First-principles data

Within DFT (PBEsol), Fe13Si3 in Pm-3m is found to have a ħω_p (majority spin) of 2.5 eV, a majority-spin density of states at the Fermi level of 0.53 per eV per atom, a majority-spin electron–phonon coupling constant λ of 0.28, an electron–phonon transport coupling constant λtr for majority-spin carriers of 0.30, a Drude plasma energy ħω_p in the minority-spin channel of 2.0 eV and a minority-spin electronic density of states N_↓(EF) of 0.30 per eV per atom.
NaZr2AsTe2 in R-3m was studied in PBEsol + spin-orbit coupling, where its plasma frequency along the a axis equals 3.4 eV and its ħω_p,c equals 0.97 eV.
Within DFT (r2SCAN), LaPdPb in P-62m is found to have a plasma frequency of 2.2 eV, an rms electron speed at EF of 0.39 ×10⁶ m/s, a logarithmic average phonon frequency ω_log of 9.0 meV, a coupling-weighted RMS phonon energy of 10 meV, an electron-phonon coupling constant λ times mean square phonon energy of 20 meV² and a phonon energy at 50% of the integrated e-ph coupling strength λ of 9.0 meV.
Within DFT (r2SCAN), LuB2C2 in P4/mbm is found to have a plasma frequency of 5.3 eV, an rms electron speed at EF of 0.81 ×10⁶ m/s, a logarithmic average phonon frequency ω_log of 34 meV, a coupling-weighted RMS phonon energy of 51 meV, an electron-phonon coupling constant λ times mean square phonon energy of 1500 meV² and a phonon energy at 50% of the integrated e-ph coupling strength λ of 32 meV.
half-Heusler MgCuBi in F-43m was studied in DFT (r2SCAN), where its plasma frequency equals 3.3 eV, its rms electron speed at EF equals 0.77 ×10⁶ m/s, its sum of the spin-up and spin-down DOS at the Fermi energy equals 0.15 per eV per atom, its electron-phonon coupling parameter λep equals 0.17, its λtr equals 0.16 and its phonon energy at which the cumulative transport electron-phonon coupling reaches half its total equals 10 meV.
Pd3Si in Pnma was studied in DFT (r2SCAN), where its plasma frequency equals 2.8 eV, its rms electron speed at EF equals 0.46 ×10⁶ m/s, its logarithmic average phonon frequency ω_log equals 14 meV, its coupling-weighted RMS phonon energy equals 19 meV, its electron-phonon coupling constant λ times mean square phonon energy equals 62 meV² and its phonon energy at 50% of the integrated e-ph coupling strength λ equals 13 meV.
ordered YSb0.2P0.8 in R-3m was studied in PBEsol + spin-orbit coupling, where its plasma frequency along the a axis equals 3.0 eV and its ħω_p,c equals 1.1 eV.
Ni2TiAl in Fm-3m was studied in DFT (r2SCAN), where its plasma frequency equals 4.4 eV, its rms electron speed at EF equals 0.33 ×10⁶ m/s, its logarithmic average phonon frequency ω_log equals 14 meV, its coupling-weighted RMS phonon energy equals 17 meV, its electron-phonon coupling constant λ times mean square phonon energy equals 180 meV² and its phonon energy at 50% of the integrated e-ph coupling strength λ equals 14 meV.
Ti6Pd7Al16 in Fm-3m was studied in DFT (r2SCAN), where its plasma frequency equals 2.7 eV, its rms electron speed at EF equals 0.38 ×10⁶ m/s, its logarithmic average phonon frequency ω_log equals 12 meV, its coupling-weighted RMS phonon energy equals 18 meV, its electron-phonon coupling constant λ times mean square phonon energy equals 210 meV² and its phonon energy at 50% of the integrated e-ph coupling strength λ equals 12 meV.
Pt2Al3 in P-3m1 was studied in DFT (r2SCAN), where its plasma frequency equals 5.5 eV, its rms electron speed at EF equals 1.06 ×10⁶ m/s, its sum of the spin-up and spin-down DOS at the Fermi energy equals 0.17 per eV per atom, its electron-phonon coupling parameter λep equals 0.17, its λtr equals 0.17 and its phonon energy at which the cumulative transport electron-phonon coupling reaches half its total equals 19 meV.
Within PBEsol + spin-orbit coupling, ThMg2 in Fd-3m is found to have a plasma frequency of 3.3 eV, an rms electron speed at EF of 0.37 ×10⁶ m/s, a sum of the spin-up and spin-down DOS at the Fermi energy of 0.77 per eV per atom, an electron-phonon coupling parameter λep of 0.48, a λtr of 0.47 and a phonon energy at which the cumulative transport electron-phonon coupling reaches half its total of 7.0 meV.
Pd2Si in I4/mmm was studied in DFT (r2SCAN), where its plasma frequency equals 7.1 eV, its rms electron speed at EF equals 0.96 ×10⁶ m/s, its logarithmic average phonon frequency ω_log equals 15 meV, its coupling-weighted RMS phonon energy equals 22 meV, its electron-phonon coupling constant λ times mean square phonon energy equals 130 meV² and its phonon energy at 50% of the integrated e-ph coupling strength λ equals 13 meV. Measurements on Pd2Si (P-62m) find a plasma energy of 2.8 eV (Drude fit to optical constants).
ordered Ba0.5Ca0.5Ag2 in P6/mmm was studied in DFT (r2SCAN), where its plasma frequency equals 4.3 eV, its rms electron speed at EF equals 0.77 ×10⁶ m/s, its sum of the spin-up and spin-down DOS at the Fermi energy equals 0.31 per eV per atom, its electron-phonon coupling parameter λep equals 0.22, its λtr equals 0.21 and its phonon energy at which the cumulative transport electron-phonon coupling reaches half its total equals 6.7 meV.
ScIr2In in P4/mmm was studied in PBEsol + spin-orbit coupling, where its plasma frequency along the a axis equals 2.5 eV and its ħω_p,c equals 3.6 eV.
B2 PdCu in Pm-3m was studied in DFT (r2SCAN), where its plasma frequency equals 6.0 eV, its rms electron speed at EF equals 0.53 ×10⁶ m/s, its sum of the spin-up and spin-down DOS at the Fermi energy equals 0.65 per eV per atom, its electron-phonon coupling parameter λep equals 0.10, its λtr equals 0.15 and its phonon energy at which the cumulative transport electron-phonon coupling reaches half its total equals 15 meV.
YNi2B2C in I4/mmm was studied in DFT (r2SCAN), where its plasma frequency equals 4.8 eV, its rms electron speed at EF equals 0.38 ×10⁶ m/s, its logarithmic average phonon frequency ω_log equals 26 meV, its coupling-weighted RMS phonon energy equals 39 meV, its electron-phonon coupling constant λ times mean square phonon energy equals 1200 meV² and its phonon energy at 50% of the integrated e-ph coupling strength λ equals 23 meV. Measurements on it find a plasma energy of 4.25 eV (by reflectance and electron energy loss).
PdTi2S4 in C2/m was studied in DFT (r2SCAN), where its plasma frequency equals 2.0 eV, its rms electron speed at EF equals 0.35 ×10⁶ m/s, its sum of the spin-up and spin-down DOS at the Fermi energy equals 0.22 per eV per atom, its electron-phonon coupling parameter λep equals 0.32, its λtr equals 0.33 and its phonon energy at which the cumulative transport electron-phonon coupling reaches half its total equals 16 meV.
BaCuIn2Sn in I4mm was studied in DFT (r2SCAN), where its plasma frequency along the a axis equals 5.0 eV and its ħω_p,c equals 3.2 eV.
Within DFT (r2SCAN), Y2IrAl4Ge2 in I4/mmm is found to have a plasma frequency along the a axis of 3.7 eV and a ħω_p,c of 1.8 eV.
Within DFT (r2SCAN), ScNbB4 in Immm is found to have a plasma frequency of 4.2 eV, an rms electron speed at EF of 0.71 ×10⁶ m/s, a logarithmic average phonon frequency ω_log of 44 meV, a coupling-weighted RMS phonon energy of 57 meV, an electron-phonon coupling constant λ times mean square phonon energy of 550 meV² and a phonon energy at 50% of the integrated e-ph coupling strength λ of 39 meV.
Within DFT (r2SCAN), ThIrSi3 in I4mm is found to have a plasma frequency of 3.8 eV, an rms electron speed at EF of 0.52 ×10⁶ m/s, a sum of the spin-up and spin-down DOS at the Fermi energy of 0.35 per eV per atom, an electron-phonon coupling parameter λep of 0.53, a λtr of 0.52 and a phonon energy at which the cumulative transport electron-phonon coupling reaches half its total of 17 meV.
Within DFT (r2SCAN), La2Rh2Au in Cmmm is found to have a plasma frequency along the a axis of 4.0 eV, an ωp (E ∥ b) of 4.0 eV and a ħω_p,c of 3.5 eV.
Y4PtGa12 in Im-3m was studied in DFT (r2SCAN), where its plasma frequency equals 3.6 eV, its rms electron speed at EF equals 0.64 ×10⁶ m/s, its logarithmic average phonon frequency ω_log equals 14 meV, its coupling-weighted RMS phonon energy equals 17 meV, its electron-phonon coupling constant λ times mean square phonon energy equals 96 meV² and its phonon energy at 50% of the integrated e-ph coupling strength λ equals 16 meV.
ThSi in Pnma was studied in DFT (r2SCAN), where its plasma frequency equals 2.8 eV, its rms electron speed at EF equals 0.38 ×10⁶ m/s, its logarithmic average phonon frequency ω_log equals 14 meV, its coupling-weighted RMS phonon energy equals 20 meV, its electron-phonon coupling constant λ times mean square phonon energy equals 190 meV² and its phonon energy at 50% of the integrated e-ph coupling strength λ equals 12 meV.
Within DFT (r2SCAN), HfTi3N4 in Cmmm is found to have a plasma frequency along the a axis of 6.8 eV, an ωp (E ∥ b) of 7.0 eV and a ħω_p,c of 7.1 eV.
HgSb2 in P-3m1 was studied in PBEsol + spin-orbit coupling, where its plasma frequency along the a axis equals 5.7 eV and its ħω_p,c equals 6.1 eV.
Zr6CoAs2 in P-62m was studied in DFT (r2SCAN), where its plasma frequency equals 3.3 eV, its rms electron speed at EF equals 0.33 ×10⁶ m/s, its sum of the spin-up and spin-down DOS at the Fermi energy equals 0.73 per eV per atom, its electron-phonon coupling parameter λep equals 0.52, its λtr equals 0.57 and its phonon energy at which the cumulative transport electron-phonon coupling reaches half its total equals 16 meV.
ReB2-type OsB2 was studied in DFT (r2SCAN), where its plasma frequency along the a axis equals 3.1 eV and its ħω_p,c equals 4.9 eV.
ScGe2 in Cmcm was studied in DFT (r2SCAN), where its plasma frequency equals 5.6 eV, its rms electron speed at EF equals 0.77 ×10⁶ m/s, its sum of the spin-up and spin-down DOS at the Fermi energy equals 0.37 per eV per atom, its electron-phonon coupling parameter λep equals 0.50, its λtr equals 0.53 and its phonon energy at which the cumulative transport electron-phonon coupling reaches half its total equals 17 meV.
Within DFT (r2SCAN), In2Ti5N3 in R-3m is found to have a plasma frequency along the a axis of 3.0 eV and a ħω_p,c of 2.5 eV.
AsTe in Fm-3m was studied in PBEsol + spin-orbit coupling, where its plasma frequency equals 11.1 eV, its rms electron speed at EF equals 1.54 ×10⁶ m/s, its logarithmic average phonon frequency ω_log equals 11 meV, its coupling-weighted RMS phonon energy equals 12 meV, its electron-phonon coupling constant λ times mean square phonon energy equals 140 meV² and its phonon energy at 50% of the integrated e-ph coupling strength λ equals 12 meV.
Within DFT (r2SCAN), CaPd2Ge2 in I4/mmm is found to have a plasma frequency of 5.5 eV, an rms electron speed at EF of 0.66 ×10⁶ m/s, a logarithmic average phonon frequency ω_log of 11 meV, a coupling-weighted RMS phonon energy of 14 meV, an electron-phonon coupling constant λ times mean square phonon energy of 120 meV² and a phonon energy at 50% of the integrated e-ph coupling strength λ of 9.4 meV.